Simulation summary

Ta₂Ge (I4/mmm), in the unit cell of Ta₂Sn / SOGGA (remark: without LO-TO splitting) / ω_max(Γ) 157 cm⁻¹
K₂H₂S (C2/c) / LDA / effective mass of electrons 0.58 mₑ
Ag3GaP2O8 (C2/m) / r²SCAN / lowest ω_opt(Γ) (< 0 if imaginary) -74.00 cm⁻¹ / orientationally averaged electronic relative permittivity ε_r,∞ 3.716 / n_∞ (orientational average) 1.928
BaYAuTe3 (P21/m), on the lattice of BaScAuTe3 / HSE06 / computed energy band gap 0.65 eV
ZrIrAuZn (I-4m2) / r²SCAN+D3(BJ) / computed energy band gap 0.00 eV
Pt₄Si₃Ge (Pm) / PBEsol / compression modulus 186 GPa
ferroelectric lithium tantalate (R3c), uniaxially strained by -1.5% along [0001] / MS1 / volume 10.5 Å³ per atom [measured: unstrained LiTaO3 (R3c): volume 10.56 Å³/atom (diffraction)]
Zr₂TiSSe₅ (Cm), at 2 GPa / r²SCAN+D3(BJ) (remark: doubtful: the gap is so narrow that the bands may be crossed or inverted) / computed energy band gap 0.11 eV
K₂CdTe₂ (Ibam) / r²SCAN / E_f -1.05 eV atom⁻¹
Cu₂CdSiS₂Se₂ (Fmm2), at 1 GPa / r²SCAN / volume 20.4 Å³ per atom
CsKAsH (P3m1) / RPA@r²SCAN / E_f -0.40 eV atom⁻¹
Sr₂LuSbO₆ (C2/m) / PBEsol / Θ_D (elastic) 448.6 K
Hf2In2N (R-3m) / PET-MAD-S 1.6 (machine-learned potential) / E_f -0.93 eV atom⁻¹
V₄GaGeC₂ (P6̄m2) / r²SCAN-L / E_f -0.54 eV atom⁻¹
B3AsPSb (Cm) / PET-OMat-S (machine-learned potential) / formation energy referenced to the Imm2 phases of B₃As₂Sb and B₃P₂Sb 4.057 meV atom⁻¹
CdNiC2O6 (R-3), +1% biaxial strain in the (0001) plane / LDA / total magnetic moment per atom 0.20 μ_B/atom